DFT results

PbSi$_{2}$N$_{4}$ in Cc / DFT (PBEsol) (remark: doubtful) / ΔH$_{f}$: -0.23 eV/atom
Mo$_{3}$RuCN$_{3}$ in P3m1 / r2SCAN+rVV10 / ΔH$_{f}$: -0.20 eV/atom
Ti3AlC2 in P63/mmc / optB88-vdW (remark: doubtful: it includes the strain energy of another functional's geometry) / ΔH$_{f}$: -0.92 eV/atom
Si$_{2}$GeO$_{6}$ in C222 / DFT (r2SCAN) / ΔH$_{f}$: -2.60 eV/atom
PtBi$_{2}$ in P$\bar{3}$m1 / DFT (r2SCAN) / ΔH$_{f}$: -0.22 eV/atom
CsGeClI$_{2}$ in P4/mmm / DFT (PBEsol) / ΔH$_{f}$: -1.14 eV/atom
tetragonal MoB / rev-vdW-DF2 / ΔH$_{f}$: -0.51 eV/atom [measured: formation enthalpy -103.9 kJ/mol (powder, 298 K)]
Mg$_{2}$Al$_{2}$O$_{5}$ in P$\bar{1}$ / DFT (r2SCAN) (remark: doubtful: it includes the strain energy of another functional's geometry) / ΔH$_{f}$: -3.10 eV/atom
ScAl$_{3}$O$_{6}$ in R3 / MACE-MPA-0 (machine-learned potential) / ΔH$_{f}$: -3.20 eV/atom
PdAu$_{2}$In$_{3}$ in R3m / SCAN (remark: doubtful: it includes the strain energy of another functional's geometry) / ΔH$_{f}$: -0.33 eV/atom
Ir$_{2}$TlSi$_{2}$ in P$\bar{3}$m1 / DFT (PBEsol) / ΔH$_{f}$: -0.03 eV/atom
Sr$_{2}$InNbO$_{6}$ in P4/mmm / DFT (PBE) (remark: doubtful: it includes the strain energy of another functional's geometry) / ΔH$_{f}$: -2.47 eV/atom
CsNaSe in F$\bar{4}$3m / DFT (r2SCAN) / ΔH$_{f}$: -1.08 eV/atom
AgGaSeTe in P4/mmm / MACE-MPA-0 (machine-learned potential) / ΔH$_{f}$: -0.18 eV/atom
Li$_{2}$AgTl in Fm$\bar{3}$m / DFT (PBEsol) / ΔH$_{f}$: -0.24 eV/atom
Sr$_{2}$SnTiO$_{6}$ in Amm2 / MACE-MPA-0 (machine-learned potential) / ΔH$_{f}$: -2.81 eV/atom
MoFeB$_{2}$ in Pmc2$_{1}$ / DFT (PBEsol) / ΔH$_{f}$: -0.43 eV/atom
Zr$_{2}$GeO$_{3}$ in P$\bar{6}$m2 / DFT (PBEsol) / ΔH$_{f}$: -2.13 eV/atom
scheelite-type PbWO$_{4}$ in I4$_{1}$/a / DFT (PBE) (remark: doubtful: it includes the strain energy of another functional's geometry) / ΔH$_{f}$: -1.91 eV/atom [measured: formation enthalpy -1121 kJ/mol (tetragonal)]
Cu$_{2}$CdGeO$_{4}$ in P$\bar{3}$m1 / DFT (r2SCAN) (remark: doubtful: it includes the strain energy of another functional's geometry) / ΔH$_{f}$: -0.78 eV/atom
HfZrO4 in I41/a / TPSS (remark: doubtful: it includes the strain energy of another functional's geometry) / ΔH$_{f}$: -3.53 eV/atom
AgInO$_{2}$ in P4mm / SevenNet-0 (machine-learned potential) (remark: doubtful: it includes the strain energy of another functional's geometry) / ΔH$_{f}$: -0.57 eV/atom
ordered Sn$_{0.125}$Si$_{0.875}$C in P3m1 / DFT (PBE) (remark: doubtful: it includes the strain energy of another functional's geometry) / ΔH$_{f}$: -0.06 eV/atom
YAlO$_{3}$ in P3m1 / DFT (PBEsol) / ΔH$_{f}$: -3.08 eV/atom [measured: YAlO3 (perovskite, Pnma): formation enthalpy -1813.4 kJ/mol, or -3.7589 eV/atom (298 K)]
HfZrMo$_{2}$O$_{8}$ in C222 / DFT (PBE) (remark: doubtful: it includes the strain energy of another functional's geometry) / ΔH$_{f}$: -2.56 eV/atom
HfNbN2 in Cm / DFT (PBEsol) / ΔH$_{f}$: -1.62 eV/atom
La$_{2}$O$_{3}$ in R$\bar{3}$c / MACE-MPA-0 (machine-learned potential) / ΔH$_{f}$: -3.56 eV/atom [measured: La2O3 (P-3m1): formation enthalpy -1794.1 kJ/mol (298 K)]
15R-ZnS in R3m / PBE+D3(BJ) (remark: doubtful: it includes the strain energy of another functional's geometry) / ΔH$_{f}$: -0.88 eV/atom [measured: ZnS (sphalerite, F-43m): formation enthalpy -205.98 kJ/mol (298.15 K)]
PbNb2O6 in R3 / WC (remark: doubtful: it includes the strain energy of another functional's geometry) / ΔH$_{f}$: -2.44 eV/atom
HfNbO4 in R-3m / DFT (r2SCAN) / ΔH$_{f}$: -3.10 eV/atom
CdMgAsCl in P$\bar{6}$m2 / DFT (LDA) (remark: doubtful: it includes the strain energy of another functional's geometry) / ΔH$_{f}$: -0.71 eV/atom
AlGaSe$_{3}$ in R32 / SCAN (remark: doubtful: it includes the strain energy of another functional's geometry) / ΔH$_{f}$: -0.66 eV/atom